According to r2SCAN, the (110) surface of KNa2Sb (Fm-3m) (10.9 Å film) has a theoretical smallest direct gap of 0.899 eV. Experimentally, KNa2Sb (cubic, AlCu2Mn type, Fm-3m) has a band gap of 1.0 eV (p-type).
At the evGW0@r²SCAN level, a two-dimensional (2D) nanosheet of H2 Li1 N1 (C2/c) (2 monolayers) (remark: doubtful) shows a theoretical smallest direct gap of 6.325 eV.
At the sX-LDA level, Bi4 Sb2 Se1 Te8 (Cm) shows a theoretical smallest direct gap of 0.589 eV.
At the r2SCAN level, the (100) facet of La2 O6 W1 (Pmn21) (11.0-Å-thick slab) shows a theoretical smallest direct gap of 3.298 eV.
At the HSE06+D3 level, a two-dimensional (2D) nanosheet of Hf1 S3 Se3 Sn2 (R3) (3 monolayers) shows a theoretical smallest direct gap of 1.452 eV.
According to HSE06, the (001) surface of Cs2PaF7 (C2/c) (13.9 Å film) (remark: doubtful: this method may have relaxed the cell to another structure than the given one) has a theoretical smallest direct gap of 6.644 eV.
According to PBEsol, a (110)-oriented film of C2 Mg1 (about 14 Å thick, with silicon in place of the outermost carbon) has a theoretical smallest direct gap of 1.822 eV.
According to TM, the (101) facet of Hg2 Si1 Te4 (I-42m) (11.1-Å-thick slab) has a theoretical smallest direct gap of 1.375 eV.
According to SOGGA, WMo2S4Te2 (Cm) has a theoretical smallest direct gap of 1.307 eV.
At the LDA level, the (010) facet of Cs2 I5 Li3 (C2/m) (4.7-Å-thick slab) shows a theoretical smallest direct gap of 4.388 eV.
At the HSE06 level, F4 Fr5 H1 (I4/m) shows a theoretical smallest direct gap of 4.425 eV.
At the HSE12s level, the (010) facet of Li2 O3 Zr1 (Cmmm) (4.7-Å-thick slab) shows a theoretical smallest direct gap of 6.082 eV. Experiment gives bulk Li2 O3 Zr1 (C2/c) a smallest direct gap of 5.5 eV (powder, UV-vis diffuse reflectance).
At the HISS level, a sheet of Sn3S5Se (P31m) (1 layer) shows a theoretical smallest direct gap of 2.915 eV and a hole mass (harmonic mean over directions) of 0.448 m_e.
According to TASK, Ag2 Ge1 S4 Si1 (Pmn21) has a theoretical smallest direct gap of 2.724 eV.
At the LDA level, BiSbSe2Te (R3m) shows a theoretical smallest direct gap of 0.448 eV. When BiSbSe2Te (alloy, R-3m) is measured, the band gap is 0.16 eV (300 K, onset of infrared transmittance).
According to MS1, a two-dimensional (2D) nanosheet of As1 P1 (P21/m) (layer count 1) has a theoretical smallest direct gap of 2.127 eV. In experiments on bulk P0.5As0.5 (alloy, Cmce), the band gap is 0.26 eV (absorption edge from polarised infrared reflection).